| crystal | space group | system | observed | functional | remark | calculated energy gap [eV] |
|---|---|---|---|---|---|---|
| ordered Na0.5Li0.5MnS2 | Pmm2, orthorhombic | - | - | AM05 | not the ground state | 0.00 |
| ordered Mg0.5Zn0.5S0.75Se0.25 | P1, triclinic | 58% unlike-species pairs, Cm ordering | - | B3LYP | - | 3.81 |
| ordered BaAgP0.5As0.5 | P-6m2, hexagonal | - | - | HSE06 | - | 0.65 |
| GaB2P3 | Cmc21 | - | - | PBE+D3(BJ) | - | 0.27 |
| CsRbAgInI6 | F-43m, cubic | - | - | HSE06 | - | 0.00 |
| Sb | Pm-3m, cubic | under 4.5 GPa pressure | Sb (amorphous) at ambient pressure: band gap = 0.1 eV | PBEsol | - | 0.00 |
| gamma-Si3N4 | Fd-3m, cubic | - | band gap = 4.8 eV (cubic spinel, powder, soft X-ray absorption and emission spectroscopy) | HSEsol | - | 4.68 |
| HgF2 | Fm-3m | - | - | HSE06+SOC | - | 2.50 |
| In2ScAlN4 | P3m1 | - | - | HSEsol | - | 1.82 |
| zinc-blende ZrC | F-43m, cubic | - | - | HSE06 | - | 1.14 |
| Pb2ScNbO6 | P4/mmm, tetragonal | - | Pb2ScNbO6 (alloy, Pm-3m): band gap = 3.2 eV (optical absorption edge) | B3LYP | - | 2.88 |
| Mn2Se3 | R-3, rhombohedral | - | - | HSE06 | - | 0.00 |
| NbReB4 | P-6m2, hexagonal | - | - | LDA | - | 0.00 |
| InGa3Al2N6 | Cm, monoclinic | +1% isotropic strain within the (001) plane | - | HSE06@PBE | - | 2.82 |
| RuFe | Cmmm | - | - | vdW-DF2 | - | 0.00 |
| AlVTe4 | - | sheet | - | HSE06 | not the ground state | 0.00 |
| NaSrIn3P4 | P-43m, cubic | - | - | LDA | doubtful: the gap is so narrow that the bands may be crossed or inverted | 0.14 |
| HfSiC2 | R3m | +1.12% shear strain between [11-20] and [1-100] | - | r2SCAN | - | 1.54 |
| MgZnSSe | P3m1 | at 6 GPa | - | HSE06@PBE | - | 3.30 |
| TlBiMo2O6 | Pmm2 | -1.5% biaxial strain in the (100) plane | - | rev-vdW-DF2 | - | 0.00 |
| tolbachite (CuCl2) | - | - | - | r2SCANh | - | 1.89 |
| InGaAl2Sb4 | Cm | -0.5% uniaxial strain along [001] | - | PBE+D3 | - | 0.50 |
| FeNiO2 | P3m1, trigonal | -3.6% isotropic strain within the (0001) plane | - | revPBE | - | 0.00 |
| Li2GaAlO4 | C2/m | +3% biaxial strain in the (010) plane, other dimensions held | - | HSE06@PBE | - | 5.99 |
| In6TeS5 | - | sheet, uniaxially strained by +1.5% along a shortest lattice vector | - | HSE06@PBE | - | 2.58 |
| Fe3CoB4 | Pm, monoclinic | - | - | r2SCAN | - | 0.00 |
| HfZrO3Se | Pmm2, orthorhombic | - | - | PBEsol | - | 0.93 |
| ordered Al0.75In0.25N | I4/mmm, tetragonal | - | - | LDA | - | 2.01 |
| InAl5N6 | Cm | +1.2% biaxial strain in the (100) plane | - | PBEsol | - | 2.58 |
| MgHgSe2 | R3m | - | - | HSE06@PBE | - | 0.96 |
| ordered In0.75Ga0.25Se0.75S0.25 | P3m1, trigonal | - | - | GW (G0W0@PBE) | - | 1.12 |
| HfTa2N3 | P-3m1 | on the lattice of HfZr2N3 | - | TPSS | - | 0.00 |